First-principles data

BiKO6Sn2 (space group P4mm) by r2SCAN → formation energy per atom -1.68 eV per atom
BaInPdZn (space group R3m) by HSEsol → atomic volume 26.3 A^3/atom
RbAuSeS2 (space group C2/c) by MACE-MPA-0 (machine-learned potential) (remark: doubtful: it relaxed to a cell whose proportions differ from the given one's by over 8%) → atomic volume 31.1 A^3/atom
chalcopyrite copper gallium disulfide, +0.75% (001) biaxial strain by HSE06 (remark: without LO-TO splitting) → ω_max(Γ) 360 1/cm [measured: unstrained CuGaS2 (chalcopyrite, I-42d): highest zone-centre phonon = 372 cm⁻¹ (Raman spectroscopy)]
AgCu3Nb8 (space group I4mm) by r2SCAN → density of electronic states g(E) within roughly 0.4 eV on either side of the Fermi level 0.743 states/eV per atom, isotropic shear modulus μ (Hill approximation) 34.56 GPa, VRH-averaged elastic modulus E 97.12 GPa, highest Gamma-point phonon wavenumber of the calculated cell 246.9 1/cm, energy relative to the composition-weighted average of Nb2Cu and Nb2Ag in their P4/nmm forms 14.88 meV/atom, VRH Poisson's ratio 0.405
Au3Nb2Ta (space group P4/mmm) by PBEsol → minimum optical phonon frequency ω_min at the Γ point (imaginary modes negative) 66.78 1/cm, phonon-induced electrical resistivity parallel to the basal plane at 300 K 11.90 micro-ohm cm, e-ph resistivity at 300 K (I ∥ c) 25.72 micro-ohm cm, electron-phonon coupling parameter 0.589, electronic mean free path ℓ at 300 K 5.899 nm
Ca2GeO6Ti (space group Fm-3m) by r2SCAN (remark: doubtful) → effective mass of electrons 1.49 m_e
CsLiSe (space group P4/nmm) by r2SCAN → highest Gamma-point phonon wavenumber of the calculated cell 347.5 1/cm